Mg4ZnCdO6 [Pm], -1% biaxial strain in the (001) plane by GGA-PBEsol -> cell volume per atom 9.9 A^3/atom
ordered Ti0.5Hf0.5 [#25] by GGA-PBEsol -> cell volume per atom 19.1 A^3/atom
half-Heusler YPtBi, -0.8% [001] uniaxial strain by MACE-MPA-0+D3(BJ) (machine-learned potential) -> cell volume per atom 24.5 A^3/atom
rocksalt CdS [#225] by revPBE -> cell volume per atom 21.1 A^3/atom [measured: CdS (F-43m): volume 24.81 Å³/atom (diffraction)]
Ag3In4Sb [#6] by PET-OMat-S (machine-learned potential) -> cell volume per atom 24.1 A^3/atom
ordered InAs0.25Sb0.75 [#156] by PET-MAD-S 1.6 (machine-learned potential) -> cell volume per atom 33.2 A^3/atom
Mo3ZrNb2N6 [#156] by PET-OMat-S (machine-learned potential) -> cell volume per atom 10.9 A^3/atom
ordered Cd0.75Zn0.25Te [#8], biaxial ε_∥ = +3%, (001) plane by PET-OMAD-S (machine-learned potential) -> cell volume per atom 33.4 A^3/atom
B2 MgY [#221] by GGA-PBEsol -> cell volume per atom 26.6 A^3/atom [measured: volume 27.65 Å³/atom (diffraction)]
ordered Sn0.5Ge0.5 [#186] by GGA-PBE -> cell volume per atom 30.0 A^3/atom
Sc3TlC [Pm-3m] by LDA -> cell volume per atom 17.8 A^3/atom
ε-Ti2N [P42/mnm], -1.5% uniaxial strain along [100] by MACE-MPA-0 (machine-learned potential) -> cell volume per atom 12.2 A^3/atom [measured: unstrained Ti2N (P42/mnm): volume 12.37 Å³/atom (diffraction)]
Hf3WO8 [#65], biaxial ε_∥ = -0.5%, (001) plane by PET-MAD-S 1.6 (machine-learned potential) -> cell volume per atom 12.2 A^3/atom
PtNi3 [#12], -1% [010] uniaxial strain by SevenNet-0 (machine-learned potential) -> cell volume per atom 12.2 A^3/atom
ordered Hf0.5Zr0.5O2 [#115], biaxial ε_∥ = +2.4%, (001) plane by LDA -> cell volume per atom 11.1 A^3/atom
Zr2SeTe3 [P3m1], +0.5% biaxial strain in the (0001) plane by LDA -> cell volume per atom 28.0 A^3/atom
Nb4CN3 [#25] by TPSS -> cell volume per atom 10.8 A^3/atom
AgAuS [#63] by PBE+D3(BJ) -> cell volume per atom 19.7 A^3/atom
ordered Ge0.25Si0.75O2 [#71] by GGA-PBEsol -> cell volume per atom 8.3 A^3/atom
SiTeH2 [#123] by GGA-PBE -> cell volume per atom 16.0 A^3/atom
Pb3SnTi2O9 [#65] by r²SCAN -> cell volume per atom 12.7 A^3/atom
CsAgF3 perovskite [I4/mcm] by GGA-PBE -> cell volume per atom 19.0 A^3/atom [measured: volume 17.94 Å³/atom (diffraction)]
SrMg2CO [#156] by SevenNet-l3i5 (machine-learned potential) -> cell volume per atom 16.0 A^3/atom
α-TeO2, biaxial ε_∥ = -3%, (100) plane by PET-OMAD-S (machine-learned potential) -> cell volume per atom 14.2 A^3/atom [measured: unstrained TeO2 (P41212): volume 14.66 Å³/atom (diffraction)]
hexagonal close-packed Zr, biaxial ε_∥ = -1.2%, (0001) plane by PET-MAD-S 1.6 (machine-learned potential) -> cell volume per atom 23.2 A^3/atom [measured: unstrained Zr (P63/mmc): volume 23.28 Å³/atom (diffraction)]
Sr4FeWO8 [Cmmm] by PBE+U -> cell volume per atom 14.8 A^3/atom
BaFe2P2I2 [#71], spin-unpolarized by GGA-PBEsol -> cell volume per atom 25.7 A^3/atom
BaSrHf2O6 [#65] by MACE-MPA-0 (machine-learned potential) -> cell volume per atom 14.5 A^3/atom
Pb2HgSn2Te5 [#99] by r²SCAN -> cell volume per atom 31.8 A^3/atom
Mo2Sn3S10 [#12], +2.4% [010] uniaxial strain by rev-vdW-DF2 -> cell volume per atom 21.3 A^3/atom
GeCO4 [#5], at p = 5 GPa by LDA (remark: doubtful: it relaxed to a cell whose proportions differ from the given one's by over 8%) -> cell volume per atom 11.4 A^3/atom
PdAuSn8 [#21] by GGA-PBE -> cell volume per atom 26.0 A^3/atom